First-principles data

Compound  Symmetry  System  Method  Remark  Result  measured
Rb2Cd2H4ClF  I4/mmm, #139  -  rVV10  -  elastic constant C33 61.07 GPa; elastic constant C44 14.13 GPa; Poisson's ratio (Hill average) 0.286; longitudinal speed of sound in a polycrystal 3.924 km/s; transverse speed of sound in a polycrystal 2.150 km/s; elastic Debye temperature 271.5 K  -
B2NP  P-4m2  at 4 GPa  AM05  -  computed band gap 0.28 eV  -
ZrPtGe  F-43m  -  TM  -  volume 19.3 Å³ per atom  ZrPtGe (Pnma): volume 16.91 Å³/atom (295 K, diffraction)
MgFe2O3  Immm  -  DFT-r2SCAN  -  density of states within about 0.4 eV of the Fermi level 0.343 states/eV per atom; spin polarisation near the Fermi level -99.99 %; largest spin moment on one atom 3.587 μB  -
ZrPd2Mg  P63/mmc, #194  -  optB86b-vdW  -  density of states within about 0.2 eV of the Fermi level 0.644 states/eV per atom  -
BiIn3S2Te4  R3m  -  DFT (LDA)  -  computed band gap 0.00 eV  -
LaTi2Ga2  I4/mmm  -  DFT-HSE06  doubtful: it includes the strain energy of another functional's geometry  formation energy -0.47 eV per atom  -
HfTi2SiC4  P3m1, #156  under biaxial strain of +0.8% in the (0001) plane  DFT-r2SCAN  -  strain normal to the (0001) plane -0.882 %  -
Al2S2IBr  Cm  +2.4% shear strain between [010] and [100]  rVV10  -  energy relative to the unstrained cell 0.429 meV/atom; shear stress 0.205 GPa  -
B2PAs  Pmc21, #26  under biaxial strain of +1.2% in the (001) plane  GFN1-xTB (tight binding)  -  energy relative to the unstrained cell 4.570 meV/atom; mean in-plane stress, positive in tension 4.747 GPa  -
SnTaS3Se  P3m1  -  RPA@r²SCAN  -  formation energy -0.80 eV per atom  -
MgScCuTe3  P21/m, #11  -  DFT-PBEsol  -  formation energy -0.75 eV per atom  -